## Au4 Ti1 (space group I4/m, tetragonal)
EAM (force field) results
volume: 17 Å³/atom

## Ge4 N8 Si1 Sn1 (space group Pm, monoclinic)
PBEsol results
bulk modulus: 180 GPa

## Al4B2O (space group Cm)
MACE-MPA-0 (machine-learned potential) results
energy of formation: -0.4 eV/atom

## chalcopyrite zinc germanium diarsenide (space group I-42d, tetragonal), neutral Zn-site vacancy (V_{Zn}), 32-atom cell, from the pure elements
PBEsol results
remark: doubtful: it includes the strain energy of another functional's geometry
defect formation energy: 2.3 eV

## Ge1 Mg2 O6 Si1 (space group R3, rhombohedral), neutral Mg-site vacancy (V_{Mg}) (site 1 of 2), 40-atom cell
PBE results
calculated widest gap near the Fermi level: 4.179 eV
calculated gap between filled and empty levels: 0.076 eV

## tetragonal strontium titanium trioxide
r2SCAN results
remark: doubtful: it includes the strain energy of another functional's geometry
energy of formation: -3.5 eV/atom
experiment: SrTiO3 (Pm-3m): formation enthalpy = -398.9 kcal/mol

## Ga1 In1 N6 Sc1 Y3 (space group Cm, monoclinic)
r2SCAN results
remark: doubtful: it includes the strain energy of another functional's geometry
energy of mixing from Y3Sc2InN6 and Y3Ga2InN6 in the Cm structure: -4.312 meV/atom

## yttrium orthocobaltite (YCoO3) (space group R-3c, rhombohedral), (11-20)-oriented surface, 8.0 Å film
PBEsol results
surface energy: 1.3 J/m2

## Bi1 Sb1 Te3 (space group P21/m, monoclinic), 2D sheet, 2 layers
PBE+D3(BJ) results
electron affinity: 4.3 eV

## Al1 N5 Sc2 Y2 (space group Cm, monoclinic), Sc-site Pb (Pb_{Sc}) (site 1 of 2), 25% Pb
vdW-DF-cx results
remark: doubtful: the moment doesn't fit the electron count, so bands are partly filled on this k-mesh
net spin moment of the cell: 0.792 μB
largest spin moment on one atom: 0.133 μB

## ZrTiO4 (space group Pmn21), (100) surface, 7.8 Å film
PBE results
electron affinity: 3.5 eV

## SnGeS2 (space group Pmc21), sheet, 5 layers
LDA results
remark: doubtful
work function: 3.4 eV

## ordered Cd0.5Hg0.5Te(11-20) (space group P3m1, trigonal), 9.2 Å film
r2SCAN results
calculated smallest direct gap: 1.527 eV

## calcium magnesium silicide (CaMgSi) (space group Pnma, orthorhombic)
PBEsol results
lattice constant a: 7.392 Å
lattice constant b: 4.401 Å
lattice constant c: 8.236 Å
experiment: a = 7.482, b = 4.432, c = 8.313 Å (on the paper's own axes)

## Cd1 S3 Zn2 (space group P3m1, trigonal)
PBE results
lattice constant a: 3.954 Å
lattice constant c: 19.59 Å

## wurtzite magnesium selenide(10-10), 11.0 Å film
HSE06@PBE results
electron affinity: 3.3 eV

## Sb4S3Te3 (space group C2/m)
PBE results
remark: doubtful: the gap is so narrow that the bands may be inverted
hole mass (harmonic mean over directions): 0.184 m_e

## α-PbO2-type tin(IV) oxide(100), 4.8 Å film
PBE results
surface energy: 1.4 J/m2

## Al1 Ga2 P2 Sb1 (space group P3m1, trigonal)
HSE06 results
calculated widest gap near the Fermi level: 0.562 eV
calculated gap between filled and empty levels: 0.562 eV

## 2H-MoTe2 (space group P63/mmc), sheet, 3 layers
rev-vdW-DF2 results
cleavage energy: 0.4 J/m2

## Al2 Cu1 S4 (space group R3m, rhombohedral), 2D sheet, 1 layer
vdW-DF-cx results
density of states within about 0.2 eV of the Fermi level: 0.385 states/eV per atom

## Cu1 Ga1 S1 Se1 (space group Cc, monoclinic), S-site I (I_{S}), under +0.75% of biaxial strain in the (001) plane ({001} on the underlying tetragonal axes), 1 in 8
PBE results
substitution energy: 1.9 eV

## Br1 I1 S2 Sb2 (space group Pmn21, orthorhombic)
PBE+D3(BJ) results
lattice constant a: 3.995 Å
lattice constant b: 8.366 Å
lattice constant c: 9.853 Å
density: 5.189 g/cm³
mean distance to the nearest neighbour: 2.682 Å
mean spacing of the layers: 8.366 Å

## lanthanum monoselenide (LaSe), (001)-oriented film, about 9 Å thick, with Mn for the outermost La
PBE results
work function: 4.4 eV